| compound | symmetry | system | method | remark | result | experimental value |
|---|---|---|---|---|---|---|
| Fe6InSi | R-3m | no spin | GGA-PBEsol | - | lattice constant a 3.936 Å; lattice constant c 20.52 Å; density 8.651 g/cm³; mean distance to the nearest neighbour 2.325 Å | - |
| MoTe$_{6}$V$_{2}$ | P$\bar{6}$m2, #187 | - | r2SCAN+rVV10 | - | lattice constant a 3.586 Å; lattice constant c 21.76 Å; density 6.601 g/cm³; mean distance to the nearest neighbour 2.715 Å | - |
| Ge$_{2}$NbZr | P$\bar{6}$m2, #187 | at 5 GPa | GGA-PBEsol | - | lattice constant a 3.895 Å; lattice constant c 5.505 Å; density 7.564 g/cm³; mean distance to the nearest neighbour 2.620 Å | - |
| ordered Rb$_{1.5}$K$_{0.5}$CaPb | Pm, #6 | - | r²SCAN | - | lattice constant a 7.497 Å; lattice constant b 7.502 Å; lattice constant c 7.591 Å; density 3.142 g/cm³; mean distance to the nearest neighbour 3.543 Å; β of the conventional cell 102.1 ° | - |
| O$_{5}$VW | C2/c, #15 | - | GGA-PBEsol | - | lattice constant a 7.506 Å; lattice constant b 8.187 Å; lattice constant c 7.404 Å; density 5.157 g/cm³; mean distance to the nearest neighbour 1.774 Å; β of the conventional cell 117.0 ° | - |
| Au$_{4}$InSb$_{3}$ | Cmmm, #65 | +1.5% biaxial strain in the (010) plane | r²SCAN | - | lattice constant a 8.189 Å; lattice constant b 11.27 Å; lattice constant c 4.083 Å; density 11.18 g/cm³; mean distance to the nearest neighbour 2.816 Å; shortest distance from Au to its first shell of neighbours 2.815 Å | - |
| Na3TaF8 | C2/c | +2% biaxial strain in the (100) plane | r²SCAN | - | lattice constant a 11.46 Å; lattice constant b 5.421 Å; lattice constant c 11.28 Å; density 4.489 g/cm³; mean distance to the nearest neighbour 2.078 Å; shortest distance from F to its first shell of neighbours 1.999 Å | Na3TaF8 (C2/c): a = 11.52, b = 5.38, c = 11.21 Å (X-ray diffraction, on the paper's own axes) |
| Al$_{4}$C$_{4}$Si | P6$_{3}$mc, #186 | -2% biaxial strain in the (0001) plane | HSE | - | lattice constant a 3.204 Å; lattice constant c 21.79 Å; density 3.156 g/cm³; mean distance to the nearest neighbour 1.920 Å; shortest distance from Al to its first shell of neighbours 1.881 Å; longest distance from Al to its first shell of neighbours 2.111 Å | unstrained Al4C4Si (hexagonal, P63mc): density = 3.03 g/cm³; unstrained Al4C4Si (hexagonal, Al/Si disordered on 2a sites, P63mc): a = 3.275, c = 21.708 Å (300 K, neutron powder diffraction) |
| CeNi | Cmcm, #63 | +1% uniaxial strain along [010] | r²SCAN | - | lattice constant a 3.524 Å; lattice constant b 11.00 Å; lattice constant c 4.151 Å; density 8.205 g/cm³; mean distance to the nearest neighbour 2.752 Å; shortest distance from Ce to its first shell of neighbours 2.788 Å | CeNi (Cmcm): a = 3.77, b = 10.46, c = 4.37 Å (295 K, on the paper's own axes) |
| BPt$_{2}$ | Pnnm, #58 | - | r²SCAN | doubtful | lattice constant a 4.257 Å | - |
| BaBi | P6$_{3}$/mmc, #194 | - | r²SCAN | - | lattice constant a 5.526 Å; lattice constant c 6.876 Å; density 6.324 g/cm³; mean distance to the nearest neighbour 3.531 Å | - |
| orthorhombic mercuric oxide | - | -2.4% uniaxial strain along [010] | r2SCAN+D3(BJ) | - | lattice constant a 6.717 Å; lattice constant b 5.360 Å; lattice constant c 3.558 Å; density 11.23 g/cm³; mean distance to the nearest neighbour 2.060 Å; shortest distance from O to its first shell of neighbours 2.060 Å | HgO (Pnma): a = 6.613, b = 5.521, c = 3.522 Å (diffraction, on the paper's own axes); unstrained HgO (montroydite, orthorhombic, Pnma): density = 11.1 g/cm³ (277 K) |
| AgPS | Pnma, #62 | at 1.5 GPa | HSE | - | lattice constant a 11.94 Å; lattice constant b 3.497 Å; lattice constant c 5.869 Å; density 4.634 g/cm³; mean distance to the nearest neighbour 2.176 Å; shortest distance from P to its first shell of neighbours 2.053 Å | - |
| MnFe8Pd2Ni | Pmm2 | - | GGA-PBEsol | doubtful | lattice constant a 3.560 Å; lattice constant b 3.625 Å; lattice constant c 10.79 Å; density 9.220 g/cm³; mean distance to the nearest neighbour 2.486 Å; shortest distance from Pd to its first shell of neighbours 2.541 Å | - |
| ordered In$_{0.5}$Ga$_{0.5}$P$_{0.75}$Sb$_{0.25}$ | Cm, #8 | - | GGA-PBEsol | - | lattice constant a 13.76 Å; lattice constant b 4.094 Å; lattice constant c 7.144 Å; density 4.892 g/cm³; mean distance to the nearest neighbour 2.470 Å; β of the conventional cell 99.87 ° | - |
| Al$_{3}$AsN$_{2}$ | Cmc2$_{1}$, #36 | - | HSE | - | lattice constant a 10.28 Å; lattice constant b 5.805 Å; lattice constant c 5.373 Å; density 3.808 g/cm³; mean distance to the nearest neighbour 1.996 Å; shortest distance from N to its first shell of neighbours 1.903 Å | - |